Computed values

crystal	space group	system	method	remark	result	measured
wurtzite carborundum	-	Al_Si, doped with 25% aluminum and biaxially strained by -0.5% in the (0001) plane	HSE06 hybrid DFT	doubtful: the cells may be in different spin or electronic states, so their differences needn't come from the stated change	calculated largest spacing between adjacent energy levels near the Fermi level 1.571 eV	undoped SiC (2H, P63mc): band gap = 3.3 eV
monoclinic Mg2C2O3Se3	No. 5	P_O (3-fold site), sublattice concentration 1/9	GGA-PBE	-	substitution energy E_sub 4.48 eV	-
hexagonal indium(II) telluride	No. 194	-	r2SCAN+D3(BJ)	-	cell volume per atom 36.1 Å^3/atom	InTe (Fm-3m): volume = 29.22 Å³/atom (diffraction)
tetragonal SrPd2Ge2	No. 139	-	WC	-	electronic DOS in a window of about ±0.2 eV centered on the Fermi energy 0.549 states/eV per atom	-